DFT results

| Compound | Symmetry | Case | Method | Remark | Result | experiment |
|---|---|---|---|---|---|---|
| monoclinic Ge<sub>7</sub>C<sub>3</sub> | Cm | - | GGA-PBEsol | doubtful | density of states within about 0.2 eV of the Fermi level 0.128 states/eV per atom | - |
| tetragonal CuTi<sub>4</sub>Al<sub>5</sub> | P4/mmm | - | PET-OMat-S (machine-learned potential) | - | volume 15.6 Å³ per atom | - |
| monoclinic Mn<sub>3</sub>Pd<sub>4</sub> | C2/m | - | LDA | not the ground state | calculated band gap 0.00 eV | - |
| tetragonal Pb<sub>4</sub>S<sub>2</sub>SeTe | I-42m | in the Hg<sub>4</sub>S<sub>2</sub>SeTe lattice | HSE06 | - | calculated band gap 0.00 eV | - |
| LuPo | P63/mmc | - | LDA+SOC | doubtful | mean Fermi velocity 3.902 10⁵ m/s | - |
| Mn2FeGa | P4/mmm | - | MS2 | - | net magnetic moment 1.52 μB per atom | Mn2FeGa (tetragonal Heusler (D0_22-type), I4/mmm): saturation moment per atom 0.1775 μB (5 K, magnetometry) |
| CrTi2HfN4 | R3m | at 2 GPa | GGA-PBEsol | - | change in volume -0.688 % | - |
| monoclinic TiWPd<sub>2</sub>Si<sub>2</sub> | P2<sub>1</sub>/m | in the TiWNi<sub>2</sub>Si<sub>2</sub> lattice | r²SCAN | - | reflectance at 589 nm 52.35 %; refractive index at 589 nm 3.768; extinction coefficient at 589 nm 2.983; refractive index at 193 nm 2.114; extinction coefficient at 193 nm 2.006 | - |
| VWMn4 | P-3m1 | - | r²SCAN | - | volume 11.8 Å³ per atom | - |
| orthorhombic Pt<sub>2</sub>Pd<sub>3</sub>Ni<sub>3</sub> | Pmmm | in the Fe<sub>2</sub>Pd<sub>3</sub>Ni<sub>3</sub> lattice | GAM | - | density of states within about 0.2 eV of the Fermi level 1.544 states/eV per atom; spin polarisation near the Fermi level -72.72 %; largest spin moment on one atom 0.894 μB | - |
| tetragonal zirconium silicate | I4<sub>1</sub>/amd | under biaxial strain of +1% in the (110) plane | HSE06 | - | lattice constant a 6.610 Å; lattice constant c 6.032 Å; density 4.620 g/cm³; mean distance to the nearest neighbour 1.712 Å; shortest distance from O to its first shell of neighbours 1.627 Å; longest distance from O to its first shell of neighbours 1.627 Å | unstrained ZrSiO4 (tetragonal, I41/amd): a = 6.593, c = 5.942 Å; unstrained ZrSiO4 (zircon, I41/amd): density 4.6 g/cm³ (pycnometry) |
| rhombohedral Ni<sub>5</sub>Cu<sub>3</sub> | R-3m | - | EAM (force field) | - | elastic constant C44 68.76 GPa; Poisson's ratio (Hill average) 0.288; longitudinal speed of sound in a polycrystal 5.446 km/s; transverse speed of sound in a polycrystal 2.970 km/s; elastic Debye temperature 440.6 K | - |